| Formula | Symmetry | System | Theory | Remark | Result | measured |
|---|---|---|---|---|---|---|
| CdS | P63mc | in the CdSe lattice | mBJ | - | hole conductivity effective mass (directional harmonic mean) 0.623 m_e | unstrained CdS (wurtzite, P63mc): hole mass 0.8 m_e |
| zinc-blende AlP | F-43m | - | r²SCAN | - | theoretical minimum vertical band gap 3.941 eV | smallest direct gap 3.62 eV (experimental value from Madelung's handbook) |
| SnLa2TiO6 | R-3 | - | r²SCAN | doubtful | hole conductivity effective mass (directional harmonic mean) 0.672 m_e | - |
| AgMg2GaSe4 | Pmn21 | biaxially strained by +3.6% in the (010) plane | r²SCAN | - | mean atomic volume 26.5 Å3/atom | - |
| wurtzite InN | P63mc | - | PET-OMAD-S+D3(BJ) (machine-learned potential) | - | ΔEf -0.07 eV/atom | formation enthalpy -4.8 kcal/mol (298 K) |
| In2NP | P-3m1 | - | r²SCAN | - | D(E) averaged from about 0.2 eV below to about 0.2 eV above EF 0.336 states/eV per atom | - |
| MgZnO2 | Pm | +1.5% shear strain between [001] and [010] | GGA-PBEsol | doubtful | hole conductivity effective mass (directional harmonic mean) 0.776 m_e | - |
| TaNbN2 | P-6m2 | +1% biaxial strain in the (11-20) plane | PET-MAD-S 1.6 (machine-learned potential) | - | frequency of the lowest Γ-point optical mode (negative values denote imaginary frequencies) 147.6 1/cm | - |
| ordered Hg0.2Cd0.8S0.8Se0.2 | I-4m2 | - | LDA | - | ΔEf -0.56 eV/atom | - |
| ordered Hf0.25Zr0.5Ti0.25O2 | Pm | biaxially strained by -1.5% in the (010) plane | GGA-PBE | - | maximum first-shell bond length around zirconium 2.332 Å; strain perpendicular to the (010) plane 1.086 % | - |
| SrCuP | P63/mmc | - | MACE-MPA-0 (machine-learned potential) | - | mean atomic volume 20.9 Å3/atom | - |
| TiVSi2 | Cmmm | - | rVV10 | - | theoretical VBM–CBM gap 0.00 eV | - |
| Fe2CoAl | P4/mmm | - | MACE-MPA-0 (machine-learned potential) | doubtful: it relaxed to a cell whose proportions differ from the given one's by over 8% | elastic stiffness constant C44 135.1 GPa; Poisson's ratio νH in the Hill approximation 0.303; longitudinal wave velocity of the polycrystalline aggregate 5.897 km s⁻¹; isotropic aggregate VS 3.133 km s⁻¹; Debye temperature ΘD from the average sound velocity 456.4 K | - |
| ordered Sc0.5In0.5N | R-3m | - | GGA-PBEsol | - | hole conductivity effective mass (directional harmonic mean) 0.413 m_e; VRH shear modulus G 121.2 GPa; Young's modulus (Voigt–Reuss–Hill average) 301.6 GPa; elastic stiffness constant C11 382.6 GPa; elastic stiffness constant C12 112.2 GPa | - |
| SrPb3 | Pm-3m | - | GGA-PBEsol | - | ρ 9.764 g/cm³; average nearest-neighbor distance 3.494 Å; lattice parameter a 4.941 Å; average of the 12 shortest interatomic distances from the Sr site 3.494 Å | - |
| ordered ZnS0.5Se0.5 | Pmn21 | biaxially strained by +1.6% in the (010) plane | GGA-PBEsol | - | static εr 9.8 | - |
| ordered Mg0.25Zn0.75Se | Pm | - | GGA-PBEsol | - | average of the 4 shortest interatomic distances from the Se site 2.477 Å | - |
| Cs2CdPbBr6 | Fm-3m | -1% biaxial strain in the (001) plane | PBE+D3(BJ) | - | hole conductivity effective mass (directional harmonic mean) 0.529 m_e; E_strained − E_unstrained 1.326 meV/atom; mean biaxial stress (tension positive) -0.577 GPa | - |
| Rh4SiAs | R-3m | - | PET-OMat-S (machine-learned potential) | without LO-TO splitting | highest-frequency Γ mode without LO–TO splitting 356 1/cm | - |
| Mn2OTe | P-6m2 | - | GGA-PBEsol | doubtful | D(E) averaged from about 0.2 eV below to about 0.2 eV above EF 0.341 states/eV per atom | - |
| TiVCN | P4/mmm | - | r²SCAN | - | mean atomic volume 9.3 Å3/atom | - |
| Ga2Al2GeO8 | C2/m | uniaxial [010] strain of -0.5% | GGA-PBEsol | - | maximum first-shell bond length around germanium 1.940 Å; mean ε_trans 0.147 % | - |
| Ag3Cu3Bi2 | Pmm2 | biaxially strained by -3% in the (001) plane | PET-MAD-S 1.6 (machine-learned potential) | - | mean atomic volume 18.4 Å3/atom | - |
| Hg2NiF6 | P42/mnm | - | r²SCAN | - | maximum site-projected spin moment 1.760 μB | - |